Pb4TeCl6 in Imm2 by r2SCAN+rVV10 => magnetic moment per atom 0.00 μ_B/atom
alpha-quicksilver, (10-14)-oriented surface by r2SCAN+rVV10 => vacuum work function 4.46 eV [measured: Hg (solid, R-3m): work function = 4.49 eV]
Sm2CuMnO6 in P21/c, (010)-oriented surface by the study of adsorption in HSE06 (starting from r2SCAN's structures) => OH adsorption energy (HSE06) 0.68 eV
tetragonal praseodymium vanadate in I41/amd by HSE (remark: 4f levels left out) => computed min. direct gap 4.53 eV, computed energy gap including spin-orbit interaction 4.53 eV [measured: band gap = 3.06 eV (optical absorption)]
Ba4Pt in P2/m by r2SCAN+rVV10 => V/N 52.4 Å³ per atom
Hf3Al3C5 in P63/mmc, interstitial H by r²SCAN => interstitial hydrogen binding energy -1.29 eV, volume occupied by a single inserted H atom 3.0 Å3, change in the cell's net magnetic moment due to a single hydrogen interstitial 0.00 μ_B
In6MoO12 in R-3 by r²SCAN => D_calc 6.94 g/cm3, formation energy with respect to competing phases 32 meV atom⁻¹, cohesion energy 4.72 eV per atom
W15RhB16 in C2, (010)-oriented surface by r²SCAN => surface energy γ 2.64 J m-2
CuPN2 in I-42d by an optimally tuned hybrid with spin-orbit coupling => computed band-gap energy 3.84 eV
Ti3AuO in Pm-3m by GGA-PBEsol (remark: the magnetic order is undecided) => maximum local magnetic moment 0.18 μ_B, magnetization 0.15 T, magnitude of the spin polarisation P at the Fermi energy 8 %, energy gain of the FM state over the most stable alternative spin configuration 2 meV per magnetic atom
YRu2B2 in Fddd by r²SCAN => D_calc 7.28 g/cm3, formation energy with respect to competing phases -47 meV atom⁻¹, cohesion energy 6.44 eV per atom, N(E_F) 0.26 per eV per atom
CuAu-I-type GaSb0.5As0.5 by the RPA on the rivals' mixture (on r2SCAN's orbitals) => RPA energy relative to competing phases 28 meV atom⁻¹
Zn7Be8RhS16 in P1 by r²SCAN => V/N 17.1 Å³ per atom
CaHf4N5 in I4/m, (310)-oriented surface by r²SCAN => vacuum work function 1.73 eV
AuI in P42/ncm by HSE => computed min. direct gap 2.72 eV
lanthanum gallium garnet in Ia-3d by GGA-PBEsol => modulus of elasticity in shear 72 GPa, elastic modulus 187 GPa